Compound  Symmetry  System  Theory  Remark  Result  experimental value
orthorhombic Nb2WMo  #25  +1% biaxial strain parallel to (001)  GGA-PBE  -  longest distance from Nb to its first shell of neighbours 3.281 Å; strain normal to the (001) plane -1.023 %  -
rhombohedral LiScS2  #166  -3% biaxial strain parallel to (0001)  GGA-PBE  -  volume 17.3 Å³ per atom  -
orthorhombic Na2SiO3  #36  -2.4% biaxial strain parallel to (010)  HSE06@PBE  -  calculated band gap 5.80 eV  -
Ga4TeSe2S  -  nanosheet  GGA-PBE  doubtful  ionization potential 5.49 eV  -
Mg4WSiO8  P3m1  -  PET-OMat-S (machine-learned potential)  without LO-TO splitting  highest zone-center phonon frequency 860 cm⁻¹  -
cubic IrPb  #221  -  PET-OMAD-S (machine-learned potential)  without LO-TO splitting  highest zone-center phonon frequency 104 cm⁻¹  -
Ca2SiCO6  R32  -1.2% biaxial strain in the (0001) plane  SevenNet-l3i5 (machine-learned potential)  -  volume 13.4 Å³ per atom  -
rhombohedral Li2MgC2O6  #148  -  GGA-PBEsol  -  elastic constant C44 5.12 GPa  -
SnMgSeTe  R3m  -  GGA-PBEsol  -  volume 26.1 Å³ per atom  -
orthorhombic WPtSi  #63  -  GGA-PBE  -  density of states within about 0.2 eV of the Fermi level 0.643 states/eV per atom  -
orthorhombic MgSiN2  #33  uniaxial strain ∥ [100]: -2%  GGA-PBE  -  longest distance from Mg to its first shell of neighbours 2.131 Å; mean transverse strain 0.519 %  -
MnZnO2  P3m1  no spin  r2SCAN meta-GGA  -  calculated band gap 0.00 eV  -
LiBS2  R3m  -  PW91  -  volume 15.3 Å³ per atom  -
rhombohedral K4HgP2  #166  -  PET-OMat-S (machine-learned potential)  -  formation energy -0.38 eV per atom  -
Ga3PAsSb  Cm  -  r2SCAN+D3(BJ)  doubtful: it includes the strain energy of another functional's geometry  formation energy -0.36 eV per atom  -
orthorhombic Y2In2AlN5  #44  at p = 3 GPa  GGA-PBE  -  lattice constant a 3.286 Å; lattice constant b 4.762 Å; lattice constant c 16.26 Å; density 6.584 g/cm³; mean distance to the nearest neighbour 2.260 Å; shortest distance from In to its first shell of neighbours 2.250 Å  -
orthorhombic KBiHf2O6  #25  -  SCAN  -  calculated smallest direct gap 3.790 eV  -
B2 LaMg  -  -0.5% biaxial strain parallel to (110)  PET-OMAD-S (machine-learned potential)  -  energy relative to the unstrained cell 0.374 meV/atom; mean in-plane stress, positive in tension -0.376 GPa  -
bcc Li  -  I-43d symmetry prior to optimization  PBE+D3(BJ)  -  volume 19.0 Å³ per atom  volume = 21.61 Å³/atom (293 K, diffraction)
MoNiSi  F-43m  -  rev-vdW-DF2  doubtful: it includes the strain energy of another functional's geometry  formation energy 0.05 eV per atom  -
orthorhombic GeSiO4  #18  +1.2% biaxial strain parallel to (100)  GGA-PBEsol  -  lowest optical phonon at the zone centre (negative if imaginary) 231.9 cm⁻¹; mean electronic relative permittivity 4.029; long-wavelength refractive index (mean over directions) 2.007  -
monoclinic Y2TaNbO8  #3  uniaxial strain ∥ [010]: -3%  GGA-PBE  -  hole mass (harmonic mean over directions) 1.820 m_e; energy relative to the unstrained cell 5.293 meV/atom; uniaxial stress, positive in tension -4.515 GPa  -
D03 Fe3Ga  #225  -  TPSS  -  density of states within about 0.2 eV of the Fermi level 0.888 states/eV per atom; mean Fermi velocity 2.636 10⁵ m/s; spin polarisation near the Fermi level -44.42 %; largest spin moment on one atom 2.356 μB  ordered moment = 1.5 μB (for Fe, 298 K, site A)
MnAs2O4  P42/mbc  -  r2SCAN meta-GGA  -  largest spin moment on one atom 4.510 μB  -
monoclinic Lu2GaAlO6  #12  -  PBE+D3(BJ)  -  calculated band gap 3.34 eV  -
ScZnAlO4  R3m  -  GGA-PBEsol  without LO-TO splitting  highest zone-center phonon frequency 693 cm⁻¹  -
tetragonal GeSi3O8  #81  +2.4% biaxial strain parallel to (001)  GGA-PBE  -  mean electron effective mass 1.07 electron masses  -
VSn2PtS8  -  nanosheet, biaxial strain ε∥ = -1.6%  DFT-LDA  -  density of states within about 0.2 eV of the Fermi level 0.300 states/eV per atom; spin polarisation near the Fermi level 92.83 %; largest spin moment on one atom 0.865 μB; energy relative to the unstrained cell 5.784 meV/atom; mean in-plane stress, positive in tension -1.561 N/m  -
ZrSeTe  -  nanosheet  r2SCAN meta-GGA  -  density of states within about 0.2 eV of the Fermi level 0.187 states/eV per atom  -
tetragonal GeCuPF  #123  -  GGA-PBEsol  -  formation energy -0.60 eV per atom  -
tetragonal Ta2NbMo2C5  #139  -  r2SCAN meta-GGA  -  density of states within about 0.2 eV of the Fermi level 0.385 states/eV per atom  -
monoclinic In2GaAlS6  #8  -  PBE+D3(BJ)  doubtful  hole mass (harmonic mean over directions) 1.081 m_e  -